trigonal ordered Mg0.25Zn0.75S0.625Se0.375 in P3m1; r²SCAN; cell length a 3.926 Å; cell length c 25.74 Å; crystallographic density D_x 4.050 g/cc; average nearest-neighbor distance 2.383 Å
orthorhombic Al1 Ni2 Pt3 in Cmmm; GGA-PBEsol; crystallographic density D_x 15.28 g/cc; average nearest-neighbor distance 2.589 Å; cell length a 3.858 Å; b lattice parameter 11.59 Å; cell length c 7.094 Å; average distance from the Ni site to its 12 nearest neighbors 2.653 Å
Co3Pd in P-6m2, no spin; GGA-PBEsol; atomic volume 11.3 Å³ per atom
RhPtAgAl in F-43m; r²SCAN; crystallographic density D_x 11.91 g/cc; average nearest-neighbor distance 2.696 Å; cell length a 6.227 Å; average distance from the Rh site to its 8 nearest neighbors 2.696 Å
monoclinic S1 Se1 Si1 in P2_1/c, [001] axis strained uniaxially by -2%; PET-OMAD-S+D3(BJ) (machine-learned potential); atomic volume 22.4 Å³ per atom
wurtz-stannite Cu2FeSiS4, 90° spiral spin structure; HSE (remark: doubtful); total energy with respect to the ferromagnetically initialised state -10.17 meV per Fe atom
monoclinic Bi2 O5 S1 in Cm, pressure: 5 GPa; HSE; calculated band-gap energy 3.13 eV
LiZrIrSi in F-43m; r²SCAN; formation energy -0.89 eV per atom
tetragonal Al1 Ir4 Ta3 in P4/mmm; WC (remark: doubtful: it includes the strain energy of another functional's geometry); formation energy -0.69 eV per atom
Cd2Zr3O8 in C2/m, +0.5% biaxial strain in the (010) plane; r²SCAN; atomic volume 14.4 Å³ per atom
tetragonal Au2 Mn1 Pt1 in P4/mmm; DFT-LDA (remark: not the ground state); compression modulus 208 GPa
hexagonal Mo1 S2 in P-6m2; evGW@r2SCAN; calculated band-gap energy 1.53 eV
monoclinic Ir5 Mn2 Rh1 Zr8 in Cm; PET-OMat-S (machine-learned potential) (remark: without LO-TO splitting); highest Γ-point phonon frequency 224 cm⁻¹
trigonal Bi1 Ni2 Sn1 in P3m1; r²SCAN; crystallographic density D_x 10.22 g/cc; average nearest-neighbor distance 2.592 Å; cell length a 4.022 Å; cell length c 20.64 Å; average distance from the Ni site to its 8 nearest neighbors 2.638 Å
thortveitite-type In2Si2O7, pressure: 3 GPa; HSE; cell length a 6.601 Å; b lattice parameter 8.580 Å; cell length c 4.688 Å; crystallographic density D_x 5.101 g/cc; average nearest-neighbor distance 1.707 Å; average distance from the In site to its 6 nearest neighbors 2.161 Å; vs observed: In2Si2O7 (C2/m): a = 6.626, b = 8.604, c = 4.707 Å (single crystal, 300 K, single-crystal X-ray diffraction, on the paper's own axes); In2Si2O7 (C2/m) at ambient pressure: density = 5112 kg/m³
monoclinic Fe1 La1 O6 Sn1 Sr1 in Pc; CAM-B3LYP (remark: not the ground state); calculated band-gap energy 6.27 eV
Ru4Co2PdNi in Amm2; N12 (remark: doubtful: it includes the strain energy of another functional's geometry); formation energy 0.18 eV per atom
orthorhombic ordered CsRu2As1.5P0.5 in Amm2; r²SCAN; cell length a 5.803 Å; b lattice parameter 5.801 Å; cell length c 14.38 Å; crystallographic density D_x 6.353 g/cc; average nearest-neighbor distance 2.601 Å
triclinic Au1 Ba1 F5 in P-1; GGA-PBEsol; atomic volume 19.5 Å³ per atom
triclinic Ag5 Al1 Pd1 in P1, pressure: 4 GPa; EAM (force field); atomic volume 16.0 Å³ per atom
tetragonal Ge1 Pt1 Si1 V1 in P4mm; GGA-PBEsol (remark: doubtful); Fermi-surface average of v_F 3.295 10⁵ m/s
tetragonal Au1 Bi3 In3 in I4mm; PET-OMAD-S (machine-learned potential) (remark: doubtful: it relaxed to a cell whose proportions differ from the given one's by over 8%; without LO-TO splitting); highest Γ-point phonon frequency 115 cm⁻¹
rhombohedral Co1 In1 S2 in R-3m, with the lattice vectors of AuCoS2; MACE-MPA-0 (machine-learned potential); c11 129.2 GPa; c12 74.09 GPa; c13 95.77 GPa; c33 252.2 GPa
cubic Ga2 O1 Y6 in Fm-3m; HSE (remark: doubtful: it includes the strain energy of another functional's geometry); formation energy -0.91 eV per atom